First-principles data

Compound, Symmetry, System, Functional, Remark, Result, experiment
ZnRhTi2, Fm-3m, -, BLYP, -, computed bandgap energy 0.00 eV, -
CoCa2O3, P-3m1, -, r2SCAN+rVV10, -, mean atomic volume 11.9 Å³ per atom, CoCa2O3 (Cm): volume = 19.71 Å³/atom (diffraction)
NaBrF2, P63/mmc, in the unit cell of NaClF2, TPSS, -, computed minimum direct band gap 1.952 eV, -
GaCs4Br5, I4, -, DFT-PBEsol, without LO-TO splitting, maximum zone-center phonon frequency (no LO-TO splitting) 132 1/cm, -
monoclinic Mo2HfO8, C2/c, "(001) biaxial strain, ε∥ = +2%, ε⊥ = 0", DFT-r2SCAN, without LO-TO splitting, maximum zone-center phonon frequency (no LO-TO splitting) 1024 1/cm, -
Pb4Se3Te, C2/m, -, DFT (LDA), -, highest zone-center phonon frequency of the computed cell 137.1 1/cm, -
GaHf2C, R3m, -, HSE03, -, DOS near EF (about ±0.2 eV) 0.204 states/eV per atom; mean Fermi velocity ⟨vF⟩ 7.058 10⁵ m/s, -
MoTi, Amm2, -, DFT (LDA), -, DOS near EF (about ±0.2 eV) 1.175 states/eV per atom, -
RhIr5Si4, C2/m, (001) in-plane biaxial strain of +2.4%, DFT-r2SCAN, -, DOS near EF (about ±0.2 eV) 0.221 states/eV per atom; strain-induced change in total energy 25.36 meV per atom; avg. in-plane stress (+ = tension) 11.54 GPa, -
monoclinic HfO2, P21/c, uniaxial [100] strain of -1.2%, DFT-PBEsol, -, strain-induced change in total energy 1.271 meV per atom; stress along the uniaxial loading direction (positive for tension) -2.744 GPa, -
AlCuCo, I4mm, uniaxial [110] strain of -3.6%, DFT-r2SCAN, -, mean atomic volume 11.4 Å³ per atom, -
Ba3GeS5, P-43m, -, DFT-HSE06, -, CBM effective mass 0.64 mₑ, -
AgCaF4, I4/mcm, -, DFT-r2SCAN, -, mean atomic volume 13.7 Å³ per atom, -
AuIrSr4, P4/mmm, -, PET-OMat-S (machine-learned potential), -, mean atomic volume 34.7 Å³ per atom, -
CdZn3Se4, Amm2, -, HISS+SOC, without LO-TO splitting, maximum zone-center phonon frequency (no LO-TO splitting) 228 1/cm, -
Li2O, Pnma, -1.2% biaxial strain in the (001) plane, r2SCAN+D3(BJ)-ATM, -, strain-induced change in total energy 1.388 meV per atom; avg. in-plane stress (+ = tension) -2.560 GPa, -
Hf3Si2, P4/mbm, (001) in-plane biaxial strain of +0.5%, DFT-PBEsol, -, mean atomic volume 17.6 Å³ per atom, -
Li3HF2, P-3m1, -, DFT-HSE06, doubtful: it includes the strain energy of another functional's geometry, ΔHf -2.18 eV atom⁻¹, -
Zn2La3Ge, Cmmm, -, PET-OMat-S (machine-learned potential), -, frequency of the lowest Γ-point optical mode (negative values denote imaginary frequencies) 32.59 1/cm, -
VAu3Se4, P-43m, "(110) biaxial strain, ε∥ = +1.5%, ε⊥ = 0", DFT-HSE06, -, computed bandgap energy 1.15 eV, -
Ga2ZnO4, Imma, -, r2SCAN+D4, doubtful, hole effective mass mh* harmonically averaged over directions 1.726 mₑ, -
Zn2Nb, Immm, in the unit cell of NbPd2, DFT-PBEsol, -, DOS near EF (about ±0.2 eV) 0.993 states/eV per atom; mean Fermi velocity ⟨vF⟩ 3.018 10⁵ m/s, -
W2SO5, P4mm, -, DFT-HSE06, -, hole effective mass mh* harmonically averaged over directions 1.597 mₑ; highest zone-center phonon frequency of the computed cell 1087 1/cm, -
ZnAl2Se3S, Cm, -, PBEsol+D3, doubtful: it includes the strain energy of another functional's geometry, "E_mix (ref. ZnAl2Se4 and ZnAl2S4, both P-42m) 4.911 meV per atom", -